Formula & Space group & System & Method & Remark & Result & measured \\
\hline
PtS2 & Fd-3m & (001) surface, 5.0 Å film & DFT (PBEsol) & - & work function 5.64 eV & - \\
Y3RhNi & P21/m & (010) surface, 3.9 Å film & DFT (PBEsol) & - & density of states within about 0.2 eV of the Fermi level 0.686 states/eV per atom & - \\
AuInSn & P42/mmc & Al substituting for Sn, 1 in 8 & r2SCAN-L & doubtful: it includes the strain energy of another functional's geometry & substitution energy -0.13 eV & - \\
Al$_{2}$Br$_{3}$P$_{3}$Si$_{2}$ & P31m & two-dimensional crystal, 4L & r2SCAN meta-GGA & doubtful & electron affinity 4.34 eV & - \\
CaPt2GeSi & P4/nmm & (100) surface, 6.4 Å film & DFT (PBEsol) & - & work function 4.14 eV & - \\
Ni$_{5}$Pt$_{2}$ & C2/m & - & MACE-MPA-0 (machine-learned potential) & - & volume 12.4 Å³ per atom & - \\
Mg$_{3}$S$_{2}$Se & Cc & - & DFT (PBEsol) & - & volume 23.7 Å³ per atom & - \\
Zr3Ta3Al2C4 & P3m1 & neutral Zr vacancy (site 3 of 3), 36-atom cell, from the pure elements & PET-OMat-S (machine-learned potential) & - & formation energy 5.81 eV & - \\
C$_{5}$Nb$_{2}$Ti$_{3}$ & C2/m & - & r2SCAN meta-GGA & - & formation energy -0.94 eV per atom & - \\
Ta9As2Te16 & P1 & far pair & r2SCAN+D3(BJ) & doubtful: the cells may differ in a second way, such as a distortion that only some of them made, so their differences needn't come from the stated change & interaction energy of the pair (negative for attraction) 0.119 eV & - \\
SrPdRhGe$_{2}$ & P4/nmm, No. 129 & neutral vacant rhodium site, 30 atoms per supercell & r2SCAN+D3(BJ)-ATM & - & density of states within about 0.4 eV of the Fermi level 0.458 states/eV per atom & - \\
BaCuGe$_{3}$ & I4mm & Sr replacing Ba (Sr$_{\mathrm{Ba}}$), 1 out of 5 & DFT (PBEsol) & - & substitution energy 0.17 eV & - \\
AsPSc$_{2}$ & R$\bar{3}$m & (11$\bar{2}$0) slab, thickness t = 9.4 Å & HSE06 hybrid DFT & doubtful: it includes the strain energy of another functional's geometry & surface energy 1.61 J/m² & - \\
BrS$_{6}$Sc$_{6}$Te$_{5}$ & Imm2 & middle pair & r2SCAN meta-GGA & - & lattice constant a 10.43 Å; lattice constant b 11.86 Å; lattice constant c 15.15 Å; shortest distance between the two Br atoms 3.738 Å & - \\
Cl$_{2}$Cs$_{2}$I$_{2}$Sn & I4/mmm & - & HSE12s & - & theoretical smallest direct gap 2.094 eV & optical gap 2.62 eV \\
Nb$_{5}$Ru$_{3}$ & P4/mmm & (110) slab, thickness t = 6.7 Å & HSE06 hybrid DFT & - & density of states within about 0.2 eV of the Fermi level 0.654 states/eV per atom & - \\
AgAuIn & I4mm & (110) slab, thickness t = 6.7 Å & HSE06 hybrid DFT & doubtful: it includes the strain energy of another functional's geometry & surface energy 0.57 J/m² & - \\
La$_{2}$RhSn$_{4}$ & Amm2 & (110) slab, thickness t = 8.1 Å & DFT (PBEsol) & - & theoretical band gap 0.00 eV & - \\
CdAg5Al10 & Cm & far pair & DFT (PBEsol) & - & density of states within about 0.4 eV of the Fermi level 0.337 states/eV per atom & - \\
Fe$_{3}$GeZr$_{2}$ & P6$_{3}$/mmc & Si replacing Ge (Si$_{\mathrm{Ge}}$), 1 out of 6 & HSE06 hybrid DFT & doubtful: the cells may be in different spin or electronic states, so their differences needn't come from the stated change & density of states within about 0.4 eV of the Fermi level 0.445 states/eV per atom; spin polarisation near the Fermi level -18.96 %; net spin moment of the cell 35.86 μB; largest spin moment on one atom 3.029 μB & - \\
Al$_{5}$Ga$_{2}$InP$_{8}$ & Pm & neutral P-site vacancy (V$_{\mathrm{P}}$) (site 6 of 8), supercell size: 32 atoms & r2SCANh & - & theoretical gap between filled and empty levels 0.000 eV & - \\
PdPt$_{5}$Zn$_{4}$ & P4/mmm & (110) slab, thickness t = 7.9 Å & DFT (PBEsol) & - & surface energy 1.90 J/m² & - \\
Ba$_{2}$O$_{3}$Sr & Fddd & S replacing O (S$_{\mathrm{O}}$) (site 1 of 2), 1 out of 12 & r2SCAN meta-GGA & - & lattice constant a 7.793 Å; lattice constant b 10.75 Å; lattice constant c 24.05 Å; mean distance from the doped site to its 6 nearest neighbours 3.084 Å; change in volume per atom 5.543 % & - \\
HgZnSSe & R3m & (11-20) surface, 6.0 Å film & HSE06 hybrid DFT & - & electron affinity 3.96 eV & - \\